Calculated properties

MgScZnGa [Pmmm]; HISS; theoretical energy band gap: 0.0 eV
SrCo2Al9 [P6/mmm]; DFT (r2SCAN); theoretical energy band gap: 0.0 eV; vs experiment: band gap 0 eV (a metal, no gap)
Al<sub>4</sub>CuRh<sub>3</sub> [P4/mmm, no. 123]; WC; theoretical energy band gap: 0.0 eV
Co<sub>2</sub>MoRu<sub>3</sub> [P-6m2, no. 187]; PBEsol+DMFT; theoretical energy band gap: 0.0 eV
Au<sub>3</sub>Rh<sub>2</sub> [I4/mmm, no. 139]; DFT (PBEsol); theoretical energy band gap: 0.0 eV
NbIr2 [Cmcm]; hybrid DFT (HSE06); theoretical energy band gap: 0.0 eV
NbWMoS6 [Cm]; HSE06+D3(BJ); theoretical energy band gap: 0.0 eV
STi [I4<sub>1</sub>md, no. 109]; DFT (LDA); theoretical energy band gap: 0.0 eV
AgFRaS [P4/nmm, no. 129]; HISS; theoretical energy band gap: 2.7 eV
AuCuHf [P4/nmm, no. 129]; HSE12+SOC; theoretical energy band gap: 0.0 eV
ClN<sub>3</sub>Pb [P2<sub>1</sub>/m, no. 11], +2.4% [001] uniaxial strain, lateral dimensions fixed; hybrid DFT (HSE06); theoretical energy band gap: 3.8 eV
Li<sub>2</sub>O<sub>4</sub>SiSr [I-42m, no. 121]; evGW@r2SCAN; theoretical energy band gap: 8.7 eV
GaIn<sub>2</sub>N<sub>4</sub>Y [P3m1, no. 156], in the ScIn<sub>2</sub>GaN<sub>4</sub> lattice; LAK; theoretical energy band gap: 1.4 eV
ordered ZnSe<sub>0.5</sub>Te<sub>0.5</sub> [P3m1, no. 156], 0.5 GPa; HISS; theoretical energy band gap: 1.9 eV; vs experiment: ZnSe0.5Te0.5 (alloy, F-43m) at ambient pressure: band gap 2.12 eV
C<sub>2</sub>GeInMo<sub>4</sub> [P-6m2, no. 187]; DFT (PBEsol); theoretical energy band gap: 0.0 eV
BaCuPtZn [R3m, no. 160]; DFT (PBEsol); theoretical energy band gap: 0.0 eV
SiZn<sub>3</sub> [P6<sub>3</sub>/mmc, no. 194]; r2SCAN+SOC; theoretical energy band gap: 0.0 eV
BaBi<sub>2</sub>O<sub>4</sub> [C2/m, no. 12], under biaxial strain of +1.2% in the (100) plane; RS-DDH; theoretical energy band gap: 4.2 eV
half-Heusler TiPtGe [F-43m], +0.8% biaxial strain in the (001) plane; PBEsol+SOC; theoretical energy band gap: 0.6 eV
Zn2TiPbO6 [R3]; PBE0+SOC; theoretical energy band gap: 4.2 eV
ordered Mg<sub>0.5</sub>Hg<sub>0.5</sub>Se [P-4m2, no. 115], under biaxial strain of +2.4% in the (001) plane; WC; theoretical energy band gap: 0.6 eV
MgPb<sub>4</sub>Se<sub>4</sub>Te [Imm2, no. 44], in the Hg<sub>4</sub>MgSe<sub>4</sub>Te lattice; hybrid DFT (HSE06) (remark: doubtful); theoretical energy band gap: 0.3 eV
PbS<sub>2</sub>Sn [P-3m1, no. 164]; DFT (LDA); theoretical energy band gap: 0.0 eV; vs experiment: PbS2Sn (Pnma): optical gap 1.05 eV
BaSnS3 [R-3c]; PBE0; theoretical energy band gap: 1.4 eV
Ta4Pt3 [P6/mmm], on the lattice of Ta4Co3; hybrid DFT (HSE06); theoretical energy band gap: 0.0 eV
ordered Hg<sub>0.125</sub>Zn<sub>0.875</sub>S<sub>0.75</sub>Te<sub>0.25</sub> [P3m1, no. 156]; TPSSh; theoretical energy band gap: 0.8 eV
AuNTi<sub>3</sub> [Pm-3m, no. 221], +3% biaxial strain in (001), no Poisson relaxation; HISS; theoretical energy band gap: 0.0 eV
NiPdSb [F-43m, no. 216], in the AuNiSb lattice; PBEsol+DMFT; theoretical energy band gap: 0.0 eV
ordered Si<sub>0.5</sub>Sn<sub>0.5</sub> [P6<sub>3</sub>mc, no. 186], -1.5% biaxial strain in (0001), no Poisson relaxation; hybrid DFT (HSE06); theoretical energy band gap: 1.0 eV
Au<sub>2</sub>O<sub>4</sub>Sr [I4<sub>1</sub>/a, no. 88]; DFT (PBEsol); theoretical energy band gap: 1.6 eV
SrSiF6 [R-3]; hybrid DFT (HSE06); theoretical energy band gap: 9.9 eV
ordered Mg<sub>0.5</sub>Cd<sub>0.25</sub>Zn<sub>0.25</sub>Se<sub>0.5</sub>S<sub>0.5</sub> [C2, no. 5]; DFT (LDA); theoretical energy band gap: 1.7 eV